Measurements on ZrAl (Cmcm) find a formation enthalpy of -106 kJ/mol (Knudsen effusion). At the rev-vdW-DF2 level, CrB-type ZrAl (Cmcm) shows an E_form of -0.47 eV atom⁻¹.
At the r2SCAN+rVV10//rev-vdW-DF2 level, the reaction Rh(acac)(cod)* → Rh(CH3C(O)CHC(CH2)O)(cod)* + H* on Rh(111) precovered with 2.5 CH3 per nm² (1.57 nm² cell, acac: acetylacetonate, cod: 1,5-cyclooctadiene) (remark: the same calculation in rev-vdW-DF2 missed its lab check on clean surfaces' barriers; the search may have missed a lower arrangement of the layer; any barrier to entering the layer is left out; the slab's lower magnetic state isn't used) shows an apparent activation energy relative to the gas-phase reactant of -2.52 eV.
According to HSE06 (partly with r2SCAN force constants) + T-matrix and Boltzmann transport, interstitial Si in zinc-blende AlAs (F-43m) (charge +2, no free-carrier scattering, 1e20 defects/cm³) (remark: the same calculation in r2SCAN missed its lab check on dopants that give free carriers; the defect's scattering is probably a little low) has a lattice thermal conductivity (T = 300 K, boundary mean free path Λb = 20 nm) of 6.20 W/mK, a lattice thermal conductivity (T = 300 K, boundary mean free path Λb = 100 nm) of 11.6 W/mK and a lattice thermal conductivity (T = 300 K, boundary mean free path Λb = 1000 nm) of 18.5 W/mK.
According to DFT-r2SCAN, a Ga atom (neighbours O at 1.82, 1.83, 1.85 and 1.89 Å; nearest metal Zn at 3.13 Å; 4.71 Å from the defect) at an O vacancy (charge +1; the missing O was bonded to 2 Ga and 1 Zn; nearest metals Ga at 1.8 Å, Zn at 2.1 Å, Ga at 2.7 Å, Zn at 3.1 Å and Zn at 3.6 Å) in a-InGaZnO4 (low density, 5.24 g/cc) (remark: not checked against measurements; a learned potential made the glass; this method's Ga and In couplings were 30 to 70% too small in two measured radicals; the isotropic part lacks core polarization; this form is never the stable one in HSE06) has an isotropic hyperfine coupling a_iso of gallium-69 of 62.4 MHz, a smallest-magnitude ⁶⁹Ga A-tensor principal value of 59.6 MHz, an intermediate-magnitude principal value of the ⁶⁹Ga hyperfine tensor of 60.2 MHz and a largest-magnitude principal value of the ⁶⁹Ga hyperfine tensor of 67.3 MHz.